CoCu4Sn in F-43m; PET-OMat-S (machine-learned potential) (remark: not the ground state; without LO-TO splitting); highest zone-center phonon frequency: 351 cm⁻¹
Zr3CuAu2Ga3Sn3 in P-1, -2% biaxial strain in the (010) plane; PET-MAD-S 1.6 (machine-learned potential) (remark: without LO-TO splitting); highest zone-center phonon frequency: 237 cm⁻¹
CuGa₃P₂Te₂ in P4̄m2; AM05 (remark: without LO-TO splitting); highest zone-center phonon frequency: 339 cm⁻¹
CsK₃AuCl₃ in Pm3̄m, +3% (111) biaxial strain, out-of-plane dimension fixed; DFT-PBEsol (remark: without LO-TO splitting); highest zone-center phonon frequency: 137 cm⁻¹
In₇As₄Sb₃ in R3m; DFT-r2SCAN (remark: without LO-TO splitting); highest zone-center phonon frequency: 215 cm⁻¹
ZrCu₂Ni₂Ga in Imm2, (001)-plane biaxial strain: -0.5%; DFT-r2SCAN (remark: without LO-TO splitting); highest zone-center phonon frequency: 370 cm⁻¹
HgZn3Se2Te2 in P3m1, +3% uniaxial strain along [11-20]; Stillinger-Weber (force field) (remark: without LO-TO splitting); highest zone-center phonon frequency: 314 cm⁻¹
RuTaCN in Amm2; PET-OMat-S (machine-learned potential) (remark: without LO-TO splitting); highest zone-center phonon frequency: 667 cm⁻¹
ordered Hg₀.₅Cd₀.₅S₀.₅Se₀.₅ in P6₃mc; DFT-r2SCAN (remark: without LO-TO splitting); highest zone-center phonon frequency: 277 cm⁻¹
NbWAl in I4mm; DFT-PBEsol (remark: without LO-TO splitting); highest zone-center phonon frequency: 341 cm⁻¹
Ca₂NiPtGa in Imm2; DFT-HSE06 (remark: without LO-TO splitting); highest zone-center phonon frequency: 230 cm⁻¹
K₂VI₃F in Immm; DFT-HSE06 (remark: without LO-TO splitting); highest zone-center phonon frequency: 321 cm⁻¹
wolframite-type NiMoO4 in P2/c, -2% biaxial strain in the (010) plane; DFT-HSE06 (remark: not the ground state; without LO-TO splitting); highest zone-center phonon frequency: 917 cm⁻¹ [experiment: unstrained NiMoO4 (P2/c): highest zone-centre phonon = 852 cm⁻¹ (polycrystal, 295 K, Raman spectroscopy)]
VPt in P4/mmm; MEAM (force field) (remark: without LO-TO splitting); highest zone-center phonon frequency: 409 cm⁻¹
Pt5Au in P4/mmm, +2.4% biaxial strain in the (001) plane; DFT (LDA) (remark: without LO-TO splitting); highest zone-center phonon frequency: 199 cm⁻¹
NbRu2 in Immm; SOGGA (remark: without LO-TO splitting); highest zone-center phonon frequency: 210 cm⁻¹